At the HSE06@PBE level, hexagonal WMoSe<sub>2</sub>S<sub>2</sub> in P-6m2 (4 + 4 superlattice) shows a calculated E<sub>g</sub> of 0.89 eV. In experiments on WMoSe2S2 (alloy, P63/mmc), the optical gap is 1.74 eV (nanostructure, UV-Vis absorbance).
At the r²SCAN level, orthorhombic cobalt monoboride in Cmcm shows an electronic density of states near the Fermi level (within about 0.4 eV) of 0.413 states/eV per atom.
At the GGA-PBEsol level, monoclinic TiTaWVC<sub>2</sub> in Pm (2 + 2 superlattice) (remark: doubtful: it includes the strain energy of another functional's geometry) shows an enthalpy of formation of -0.51 eV atom⁻¹.
At the SevenNet-0 (machine-learned potential) level, tetragonal TiNbRu<sub>4</sub>Al<sub>2</sub> in P4/mmm (1 + 1 superlattice) shows a shear modulus (VRH average) of 59.26 GPa, a modulus of elasticity (Hill average) of 162.8 GPa, a C11 of 285.6 GPa, a C12 of 172.6 GPa, a C13 of 181.9 GPa and a C33 of 287.9 GPa.
At the GGA-PBEsol level, monoclinic KNaH<sub>2</sub>O<sub>2</sub> in Pm shows a highest phonon frequency at q = 0 for the cell used in the calculation of 3687 cm⁻¹.
According to PBE+D3(BJ), a sheet of PtSSe (two layers, turned 180°, Se over S) (remark: doubtful) has an E<sub>vac</sub> − E<sub>VBM</sub> of 6.26 eV.
At the r²SCAN+rVV10 level, a 2D form of ferrous bromide (two layers, parallel, Br over Fe) shows an a of 3.700 Å, a mean nearest-neighbor separation of 2.605 Å, a vertical distance between the top and bottom atoms of 9.253 Å and a centre-to-centre interlayer spacing of 6.272 Å.
At the LDA level, a sheet of VS2 (two layers, turned 180°, S over a hollow) (remark: doubtful) shows an interlayer binding energy of the bilayer of 0.382 J/m2.
According to LDA, a sheet of InGaSe2 (two layers, turned 180°, Se over In) has a calculated E<sub>g</sub> of 1.02 eV.
At the WC level, tetragonal PZO in P4mm shows a hole effective mass (harmonic mean over directions) of 0.563 m_0.
At the GGA-PBE level, Cd3ZnTe2Se2 in Pm shows a calculated E<sub>g</sub> of 0.49 eV.
At the GGA-PBEsol level, Mg2ZnCuO4 in P-6m2 (2 + 2 superlattice) shows an enthalpy of formation of -1.87 eV atom⁻¹.
At the SevenNet-0 (machine-learned potential) level, tetragonal Sc<sub>2</sub>AlGaN<sub>4</sub> in P4/mmm (2 + 2 superlattice) shows an enthalpy of formation of -1.24 eV atom⁻¹.
At the GGA-PBEsol level, trigonal RbNaLi<sub>2</sub>Se<sub>4</sub> in P-3m1 (2 + 2 superlattice) shows an enthalpy of formation of -0.72 eV atom⁻¹.
According to LDA, a 2D form of B<sub>2</sub>S<sub>2</sub>Te (two layers, parallel, S over a deeper S) has an electronic density of states near the Fermi level (within about 0.2 eV) of 0.318 states/eV per atom.
According to GGA-PBE, monoclinic InAlSbAs in Pm (1 + 1 superlattice) has a mass per unit volume of 4.724 g/cc, a mean nearest-neighbor separation of 2.612 Å, an a of 7.587 Å, a cell length b of 4.377 Å, a lattice parameter c of 7.598 Å and an angle β between the conventional lattice vectors a and c of 109.4 deg.
According to RPBE+D3, a 2D form of bismuth(III) telluride (two layers, parallel, Te over a deeper Te) has an electron affinity χ of 3.69 eV.
At the GGA-PBEsol level, rutile hafnia in P4<sub>2</sub>/mnm shows a mass per unit volume of 9.444 g/cc, a mean nearest-neighbor separation of 2.076 Å, an a of 4.811 Å, a lattice parameter c of 3.198 Å and a mean Hf–neighbor distance (6 nearest neighbors) of 2.077 Å. Experimentally, HfO2 (phase not stated) has a density of 10.2 g/cm³.
At the MACE-MPA-0 (machine-learned potential) level, MoWGe2Si2 in Amm2 (1 + 1 superlattice) shows a mean atomic volume of 14.5 Å³/atom.
At the GGA-PBEsol level, orthorhombic CoPdSbAs in Pmm2 shows an electronic density of states near the Fermi level (within about 0.4 eV) of 0.607 states/eV per atom.
At the PET-OMat-S (machine-learned potential) level, hexagonal TaNbN<sub>2</sub> in P-6m2 shows an enthalpy of formation of -1.18 eV atom⁻¹.
At the rigid-ion Morse (force field) level, Zr2GeSiO8 in Pm shows a mean atomic volume of 10.8 Å³/atom.
According to PBE+D3(BJ), ZrSnSe4 in P2/m has a mean Se–neighbor distance (3 nearest neighbors) of 2.720 Å.
According to PBEsol+D3(BJ), orthorhombic Ga<sub>3</sub>SbPAs in Pmm2 (1 + 1 superlattice) has a hole effective mass (harmonic mean over directions) of 0.088 m_0.
According to GGA-PBEsol, antifluorite sodium selenide in Fm-3m has an aggregate compressional wave velocity V<sub>P</sub> of 4.173 km/s, a polycrystalline transverse sound velocity of 2.414 km/s and a θ<sub>D</sub> from the mean sound velocity of 269.8 K.
At the PBE+D3(BJ) level, a 2D form of SbBiSeTe<sub>2</sub> (two layers, parallel, Te over Te) (remark: doubtful) shows an electron affinity χ of 4.35 eV.
According to PBE+SOC, tetragonal In<sub>4</sub>Al<sub>2</sub>PNSb<sub>4</sub> in P-4m2 (1 + 1 superlattice) has a calculated E<sub>g</sub> of 0.00 eV.
At the r²SCAN level, Ti2MoWCN in Imm2 ((1,1) superlattice) shows a calculated E<sub>g</sub> of 0.00 eV.
At the PET-OMat-S (machine-learned potential) level, hexagonal MnFe<sub>2</sub>Co in P-6m2 shows an incompressibility of 198 GPa.
At the PET-OMat-S+D3(BJ) (machine-learned potential) level, a 2D form of InSbSe<sub>2</sub>Te shows an enthalpy of formation of -0.28 eV atom⁻¹.
At the PET-OMat-S+D3(BJ) (machine-learned potential) level, a 2D form of SnSSe (two layers, parallel, Se over S) shows an interlayer binding energy of the bilayer of 0.199 J/m2.
According to optB88-vdW, a 2D form of tungsten disulphide (two layers, parallel, S over W) (remark: doubtful) has an electron affinity χ of 4.20 eV.